{"compound": "Si5Ta3", "space_group": "P4/mmm", "system": "at a pressure of 10 GPa", "method": "r2SCAN+rVV10", "calculated band gap [eV]": 0.00}
{"compound": "ordered W0.375Mo0.625", "space_group": "C2/m", "system": "[001], [010] shear strain component = +4.5%", "method": "DFT (LDA)", "calculated band gap [eV]": 0.00}
{"compound": "SbBN2", "space_group": "Pmmn", "system": "at 4.5 GPa", "method": "DFT-PBEsol", "calculated band gap [eV]": 0.00}
{"compound": "Br3Na4Sb3", "space_group": "Cm", "method": "DFT-PBEsol", "calculated band gap [eV]": 0.00}
{"compound": "Ga8Se5S3", "space_group": "P3m1", "method": "HSE06@PBE", "calculated band gap [eV]": 1.91}
{"compound": "GeSi3", "space_group": "Pmn21", "system": "-1.5% biaxial strain in the (001) plane", "method": "HSE06@PBE", "remark": "doubtful: the k-points may have missed a band edge, or a crossing of bands", "calculated band gap [eV]": 1.02}
{"compound": "Ga2InN3", "space_group": "P-3m1", "system": "+2% uniaxial strain along [11-20]", "method": "HSE06@PBE", "calculated band gap [eV]": 1.11}
{"compound": "AlHf2TaO8", "space_group": "I-4", "method": "DFT-PBEsol", "calculated band gap [eV]": 3.45}
{"compound": "Cd2MgS3", "space_group": "Imm2", "method": "DFT-PBEsol", "calculated band gap [eV]": 1.68}
{"compound": "As2BaCdO7", "space_group": "P-1", "system": "biaxial ε_∥ = -1.5%, (001) plane", "method": "HSE06@PBE", "calculated band gap [eV]": 4.39}
{"compound": "antifluorite dipotassium telluride", "system": "biaxial ε_∥ = +1%, (110) plane", "method": "rSCAN", "calculated band gap [eV]": 2.38}
{"compound": "Na2Nb2O3S3", "space_group": "R3", "method": "DFT-HSE06", "calculated band gap [eV]": 1.88}
{"compound": "ordered Ba0.5Sr0.5Zr0.5Ti0.5O3", "space_group": "F-43m", "method": "DFT-HSE06", "calculated band gap [eV]": 3.89}
{"compound": "SnTi2", "space_group": "P6_3/mmc", "system": "at a pressure of 5 GPa", "method": "revPBE", "calculated band gap [eV]": 0.00}
{"compound": "protactinium(IV) bromide", "space_group": "I4_1/amd", "method": "r2SCANh+D4", "calculated band gap [eV]": 1.94}
{"compound": "cubic stannic oxide", "space_group": "Pa-3", "method": "DFT-HSE06", "calculated band gap [eV]": 2.03, "lab value": "SnO2 (P42/mnm): band gap = 3.5 eV (approximate)"}
{"compound": "ordered InP0.5As0.5", "space_group": "P-4m2", "system": "-1% uniaxial strain parallel to [001]", "method": "GW (G0W0 from PBE)", "calculated band gap [eV]": 0.57}
{"compound": "ordered Ge0.25Si0.75O2", "space_group": "C2", "system": "-1% uniaxial strain parallel to [010]", "method": "HSE06@PBE", "calculated band gap [eV]": 6.75}
{"compound": "Al2GaSb3", "space_group": "P3m1", "method": "revTPSS", "calculated band gap [eV]": 0.66}
{"compound": "disodium disilicate", "space_group": "Ccc2", "system": "biaxial ε_∥ = +1%, (001) plane", "method": "DFT-r2SCAN", "calculated band gap [eV]": 5.02}
{"compound": "lead dibromide", "space_group": "Cmce", "system": "biaxial ε_∥ = +1%, (001) plane", "method": "GW (G0W0 from LDA)", "calculated band gap [eV]": 3.74, "lab value": "unstrained PbBr2 (Pnma): optical gap = 3.97 eV (8 K, polarized reflectance)"}
{"compound": "ordered Hf0.25Ti0.25Zr0.5O2", "space_group": "I-42m", "system": "biaxial ε_∥ = +2.25%, (001) plane", "method": "B3LYP", "calculated band gap [eV]": 5.22}
{"compound": "Pt2Al3", "space_group": "P-3m1", "system": "at 5 GPa", "method": "WC", "calculated band gap [eV]": 0.00}
{"compound": "BiSbS2", "space_group": "P3m1", "method": "PBE+D3(BJ)", "calculated band gap [eV]": 0.00}
{"compound": "A-lanthanum(III) oxide", "method": "TPSS", "calculated band gap [eV]": 4.04, "lab value": "band gap = 6.0 eV (indirect, approximate)"}
{"compound": "InLiO", "space_group": "P4/mmm", "method": "DFT-r2SCAN", "calculated band gap [eV]": 0.00}
{"compound": "Al4Mo2NiRh", "space_group": "R-3m", "system": "at a pressure of 12 GPa", "method": "DFT-r2SCAN", "calculated band gap [eV]": 0.00}
{"compound": "C3GeSn4", "space_group": "P3m1", "system": "+0.75% uniaxial strain parallel to [0001]", "method": "r2SCAN+rVV10", "calculated band gap [eV]": 0.00}
{"compound": "fluorite cadmium(II) fluoride", "method": "DFT-PBE", "calculated band gap [eV]": 2.94, "lab value": "band gap = 8.0 eV (cubic fluorite)"}
{"compound": "Al2CoNi", "space_group": "Pm", "system": "biaxial ε_∥ = +1.6%, (001) plane", "method": "DFT-PBEsol", "calculated band gap [eV]": 0.00}
{"compound": "MnRbSb", "space_group": "P4/nmm", "system": "with the lattice vectors of CsMnSb", "method": "DFT-HSE06", "calculated band gap [eV]": 1.45}
{"compound": "As2BiO10Sb", "space_group": "P-1", "system": "+2% equibiaxial strain in (100), other strain components zero", "method": "HSE06@PBE", "calculated band gap [eV]": 2.13}